Computed values

## Pb2HfZrO6 (R3)
GGA-PBEsol results
remark: doubtful: the cell may not be fully relaxed
unit-cell edge length c: 18.64 Å

## CsSe3V (C222_1)
HSE results
frequency of the lowest Γ-point optical mode (negative values denote imaginary frequencies): -90.23 1/cm

## AgGaZr (F-43m)
rMS-RPBEl results
E_form: -0.21 eV/atom

## CCuNO (Cmcm)
HSE06+D3(BJ) results
remark: without LO-TO splitting
highest phonon wavenumber at q = 0 (without LO–TO splitting): 2244 1/cm

## AgNaSe (F-43m)
TASK results
me*: 0.16 mₑ

## CaGe2PtSi (I4mm), (110) biaxial strain, ε = -1.2%
WC results
theoretical band gap: 0.00 eV

## Al2HfSi (Cmcm)
r²SCAN results
electrical resistivity at 300 K: 18.5 micro-ohm cm

## Ga7N4P2Sb (R3m)
GGA-PBEsol results
density of states within about 0.4 eV of the Fermi energy: 0.138 states/eV per atom

## AlAs2Ga3P2 (Pmm2), 1.5 GPa
r2SCAN+D3(BJ) results
average volume per atom: 20.9 Å³ per atom

## BeMg3SSeTe2 (Cm)
GGA-PBEsol results
E_form: -0.82 eV/atom

## FeGa3IrTi3 (P-6)
r²SCAN results
E_form: -0.53 eV/atom

## AsInS4 (I-4)
r2SCAN+D4 results
theoretical Eg^dir: 2.611 eV

## fluorite-type AuIn2
GGA-PBEsol results
remark: without LO-TO splitting
highest phonon wavenumber at q = 0 (without LO–TO splitting): 120 1/cm

## orthorhombic β-AlLiO2
HSE results
E_form: -2.84 eV/atom
experimental value: AlLiO2 (P41212): formation enthalpy = -1190 kJ/mol, or -3.08 eV/atom (298 K, Kubaschewski's thermochemical tables)

## BaSrAgBi (F-43m), at 6 GPa
PET-OMat-S (machine-learned potential) results
average volume per atom: 30.8 Å³ per atom

## GaAlB2N4 (R3m), at 3 GPa
GGA-PBEsol results
frequency of the lowest Γ-point optical mode (negative values denote imaginary frequencies): 118.8 1/cm
directionally averaged lattice thermal conductivity κL at 300 K: 35.95 W/m-K
basal-plane (⊥ c) lattice thermal conductivity at T = 300 K: 43.27 W/m-K
isotopically pure lattice thermal conductivity κ_pure at 300 K, averaged over x, y and z: 37.41 W/m-K

## BGaP2 (P-4m2), uniaxial [001] strain of +1%
WC results
remark: doubtful: the gap is so narrow that the bands may be crossed or inverted
theoretical band gap: 0.11 eV

## AlHKSb (R3m), biaxially strained by +2% in the (0001) plane, cell otherwise fixed
r²SCAN results
strain energy per atom: 5.747 meV atom⁻¹
⟨σ∥⟩ (tension positive): 1.684 GPa

## LiCd2GaS4 (I-42m), -1.5% biaxial strain in the (001) plane
r²SCAN results
average volume per atom: 22.5 Å³ per atom

## Ca2Pt3Au (R-3m)
r2SCAN+rVV10 results
E_form: -0.90 eV/atom

## stannite-type Cu2MnSe4Sn
optB88-vdW results
net magnetic moment μ: 0.61 μB per atom

## Nb5Si (Cmmm)
r²SCAN results
theoretical band gap: 0.00 eV

## AlGa2N4Sc (P-42m), biaxially strained by -2.4% in the (100) plane, cell otherwise fixed
mBJ results
theoretical Eg^dir: 4.347 eV

## MgCdZn4S6 (P3m1)
r2SCAN+D3(BJ) results
me*: 0.22 mₑ

## GaGeMn2 (Fm-3m)
r²SCAN results
crystal density: 7.107 g/cm^3
mean nearest-neighbor separation: 2.675 Å
a-axis lattice constant: 6.177 Å
average Mn-site bond length (8 nearest neighbors): 2.675 Å

## MgAgZn4Al6 (C2/m)
AM05 results
remark: doubtful: it includes the strain energy of another functional's geometry
E_form: 0.02 eV/atom

## Ge5Si3Y4 (C2)
HSE results
density of states within about 0.4 eV of the Fermi energy: 0.303 states/eV per atom
highest Γ-point phonon frequency of the simulation cell: 340.7 1/cm
energy of mixing ΔE_mix (reference states: YSi2 and YGe2, both in space group I41/amd): 20.94 meV atom⁻¹

## CsLaS2 (P63/mmc)
GGA-PBEsol results
remark: without LO-TO splitting
highest phonon wavenumber at q = 0 (without LO–TO splitting): 262 1/cm

## AlCuInLiS4 (I-4)
revPBE0 results
theoretical band gap: 3.55 eV

## SeSn3Te2 (P-3m1), at the lattice parameters of Ge3SeTe2
GGA-PBEsol results
mean nearest-neighbor separation: 2.890 Å
average first-shell bond length around the Sn site: 2.905 Å

## Cd4S5Sn (I4/mmm)
GGA-PBEsol results
frequency of the lowest Γ-point optical mode (negative values denote imaginary frequencies): 40.26 1/cm

## Mg2P4SiSn (I-4)
PET-OMAD-S (machine-learned potential) results
aggregate shear-wave velocity VS: 3.157 km s⁻¹
elastic Debye temperature θD: 371.1 K